DFT results

compound & space group & case & measured & method & remark & result \\
\hline
PbAlO(BO3) & Pnma & - & - & HSEsol & - & computed electronic band gap 4.0 eV \\
La3S4 & I-43d & - & - & revTPSS & - & elastic stiffness coefficient c$_{33}$ 128 GPa; elastic stiffness coefficient c$_{44}$ 34.8 GPa; elastic stiffness coefficient c$_{66}$ 34.8 GPa \\
yellow InCl & - & - & formation enthalpy -186.2 kJ/mol (298.15 K) & r²SCAN0 & - & heat of formation -1.0 eV/atom \\
BiSeI & Pnma, No. 62 & - & volume 32.34 Å³/atom (293 K, diffraction) & r2SCAN & - & mean atomic volume 35 Å³ per atom \\
CuLaOTe & P4/nmm, No. 129 & - & - & r2SCAN & - & cohesive energy (E$_{c}$) 5.32 eV/atom \\
Mn$_{3}$B$_{4}$ & Immm, No. 71 & - & volume 8.24 Å³/atom (diffraction) & r2SCAN & - & mean atomic volume 8 Å³ per atom \\
orthorhombic KClO$_{4}$ & - & - & static permittivity 5.9 (298 K, at 2 MHz) & r²SCAN+D3 & - & static dielectric constant 5 \\
Cu & - & - & volume 11.81 Å³/atom (diffraction) & AM05 & - & mean atomic volume 11 Å³ per atom \\
Ca(OH)2 & P-3m1 & - & shear modulus 20.9 GPa (single crystal, Brillouin scattering), Young's modulus 38 GPa, Poisson's ratio 0.23 (single crystal, Brillouin scattering), C11 99.28 GPa (portlandite), C12 30.2 GPa (single crystal, Brillouin scattering), C13 8.4 GPa (portlandite, single crystal, Brillouin spectroscopy) & BLYP & - & G$_{iso}$ 14.4 GPa; polycrystalline Young's modulus E 35.2 GPa; ν (polycrystalline) 0.225; elastic stiffness coefficient c$_{11}$ 91.4 GPa; elastic stiffness coefficient c$_{12}$ 26.4 GPa; elastic stiffness coefficient c$_{13}$ 2.5 GPa \\
GaZrPd$_{2}$ & Fm-3m, No. 225 & - & - & PET-OMATPES (a learned potential that was trained on r²SCAN), at its own relaxed structure and not DFT's & - & heat of formation -0.8 eV/atom \\
NdPO$_{4}$ & P2$_{1}$/c, No. 14 & - & shear modulus 61 GPa (polycrystal), Young's modulus 157 GPa (polycrystal) & r²SCAN+rVV10 & - & G$_{iso}$ 64.8 GPa; polycrystalline Young's modulus E 167 GPa; ν (polycrystalline) 0.289; elastic stiffness coefficient c$_{11}$ 284 GPa; elastic stiffness coefficient c$_{12}$ 74.3 GPa; elastic stiffness coefficient c$_{13}$ 76.8 GPa \\
VInO$_{4}$ & Cmcm, No. 63 & - & - & PBE0 & - & heat of formation -2.2 eV/atom \\
Tm$_{2}$S$_{3}$ & Ia-3, No. 206 & - & volume 24.35 Å³/atom (diffraction) & r²SCAN0 & - & mean atomic volume 24 Å³ per atom \\
CdO & Fm-3m, No. 225 & - & Debye temperature 415 K (cubic) & PBE0 & - & θ$_{Debye}$ 364 K \\
Mo$_{5}$Ge$_{3}$ & P6$_{3}$/mcm, No. 193 & - & - & HSEsol & - & magnetization M 0.2 μ_B/atom \\
EuPO$_{4}$ & P2$_{1}$/c, No. 14 & - & - & r²SCANh & - & computed minimum direct band gap 1.81 eV \\
rock-salt TaC & Fm-3m, No. 225 & - & formation enthalpy -35 kcal/mol (298 K) & rVV10 & - & heat of formation -0.5 eV/atom \\
alpha-Sn & Fd-3m & - & C44 32 GPa (inelastic neutron scattering data) & rVV10 & - & elastic stiffness coefficient c$_{33}$ 52.2 GPa; elastic stiffness coefficient c$_{44}$ 23.3 GPa; elastic stiffness coefficient c$_{66}$ 23.3 GPa \\
cubic Hf$_{3}$N$_{4}$ & I-43d, No. 220 & - & - & MS2 & - & elastic stiffness coefficient c$_{33}$ 475 GPa; elastic stiffness coefficient c$_{44}$ 144 GPa; elastic stiffness coefficient c$_{66}$ 144 GPa \\
RbPSe$_{6}$ & Pca2$_{1}$, No. 29 & - & - & revPBE+D3 & - & heat of formation -0.3 eV/atom \\
tetragonal CsO2 & I4/mmm & - & formation enthalpy -286.2 kJ/mol (single crystal, 298 K) & SCAN & - & heat of formation -1.0 eV/atom \\
Mn3Si & Fm-3m & - & volume 11.67 Å³/atom (diffraction) & optB86b-vdW & - & mean atomic volume 11 Å³ per atom \\
CrCl$_{2}$ & Pnnm, No. 58 & - & volume 22.88 Å³/atom (diffraction) & r2SCAN & - & mean atomic volume 23 Å³ per atom \\
GaP & - & - & longitudinal speed of sound 6.32 km/s (298 K), transverse speed of sound 3.75 km/s, Debye temperature 446 K (sphalerite) & optB88-vdW & - & longitudinal sound velocity 5.99 km s⁻¹; transverse sound velocity 3.56 km s⁻¹; θ$_{Debye}$ 423 K \\
MnSO4 & Cmcm & on the r2SCAN+U structure & - & RPA & - & cohesive energy (E$_{c}$) 4.25 eV/atom \\
delafossite FeCuO$_{2}$ & - & - & a = 3.035, c = 17.166 Å (delafossite) & vdW-DF2 & - & cell length a 3.134 Å; unit-cell parameter c 17.435 Å \\
fcc PdH & - & - & volume 8.52 Å³/atom (diffraction) & PBE+D3 & - & mean atomic volume 8 Å³ per atom \\
beta-MnS & F-43m & - & - & B3LYP & - & computed minimum direct band gap 3.75 eV \\
fcc Ir & Fm-3m & - & longitudinal speed of sound 5380 m/s, or 5.38 km/s (fcc, 293 K), transverse speed of sound 3050 m/s (fcc), Debye temperature 420 K (calorimetric, fit of specific heat) & LDA & - & longitudinal sound velocity 5.67 km s⁻¹; transverse sound velocity 3.30 km s⁻¹; θ$_{Debye}$ 453 K \\
monoclinic SnCu$_{2}$S$_{3}$ & - & - & - & rVV10 & without LO-TO splitting & highest Γ-point phonon frequency 321 cm^-1 \\
cubic BaSnO3 & Pm-3m & - & longitudinal speed of sound 6150 m/s, or 6.15 km/s (cubic, single crystal, 298 K, flux-grown), transverse speed of sound 3333 m/s, or 3.333 km/s (cubic perovskite), Debye temperature 522 K (polycrystal, 95% dense, from elastic constants, ultrasonic pulse-echo sound speeds) & optB86b-vdW & - & longitudinal sound velocity 6.21 km s⁻¹; transverse sound velocity 3.68 km s⁻¹; θ$_{Debye}$ 501 K \\
BaEr2ZnO5 & Pnma & - & - & r2SCAN & of the electrons alone, at long wavelengths & refractive index 2.05; birefringence 0.0184 \\